InAl6Sb7 in R3 | HSEsol | calculated Eg: 1.70 eV
post-perovskite MgGeO3 in Cmcm, at 4 GPa | DFT-r2SCAN | calculated Eg: 3.80 eV [observed: MgGeO3 (Pbca) at ambient pressure: optical gap 5.68 eV (polycrystal, 295 K, diffuse reflectance)]
Pb4CdS4Te in I4/m, +0.5% axial strain in the [100] direction | MS1 | calculated Eg: 0.78 eV
Ta2Pt3 in Cmcm | DFT-PBEsol | calculated Eg: 0.00 eV
Co2LiSi in Fm-3m, lattice parameters set to Co2FeSi values | BEEF-vdW | calculated Eg: 0.00 eV
TiCrP in P-62m, (0001) biaxial strain, ε = +1.6% | HSEsol | calculated Eg: 0.00 eV
CaAg2O4 in I41/a | DFT-HSE06 | calculated Eg: 2.45 eV
Mg2SnGeS6 in R3 | r²SCAN+D3(BJ) | calculated Eg: 1.53 eV
TaTi2C in Cmmm | vdW-DF3-opt1 | calculated Eg: 0.00 eV
Zr2Hf2PtSe10 in P3m1, +0.75% axial strain in the [11-20] direction | DFT-HSE06 | calculated Eg: 0.65 eV
ZnBrI in P63mc, at a pressure of 4 GPa | HSE06+D3(BJ) | calculated Eg: 2.68 eV
C4H6Cl10Ge4 in P-1, on the lattice of C4H6Cl10Si4 | DFT (LDA) | calculated Eg: 3.88 eV
Y3PbC in Pm-3m, (110) biaxial strain, ε = -1.6% | DFT-r2SCAN | calculated Eg: 0.00 eV
W6PtRh in P4/mmm | DFT-PBEsol | calculated Eg: 0.00 eV
B3AlSb3As in Pmm2 | DFT-HSE06 | calculated Eg: 0.55 eV
HfTa3C3Si in R3m | DFT-r2SCAN | calculated Eg: 0.00 eV
Sc5BiSe4 in Immm | DFT-HSE06 | calculated Eg: 0.00 eV
Ru2PdNiSiGe3 in Pm | DFT-PBEsol | calculated Eg: 0.00 eV
9R perovskite BaSiO3, (0001) biaxial strain, ε = -1.5% | DFT-HSE06 | calculated Eg: 5.83 eV
Sc6AlN7 in I4/mmm, at a pressure of 6 GPa | DFT-HSE06 | calculated Eg: 0.93 eV
In2Al4AsPSb4 in Cm | DFT-HSE06 | calculated Eg: 0.34 eV
GaB3N2P2, sheet, +2% uniaxial strain in its plane, at right angles to a shortest lattice vector, other dimensions held | GW (G0W0@r²SCAN) | calculated Eg: 3.32 eV
TaWNiAl in F-43m | DFT-PBEsol | calculated Eg: 0.00 eV
W2ReS4Se2 in Cm, at 4 GPa | DFT (LDA) | calculated Eg: 0.00 eV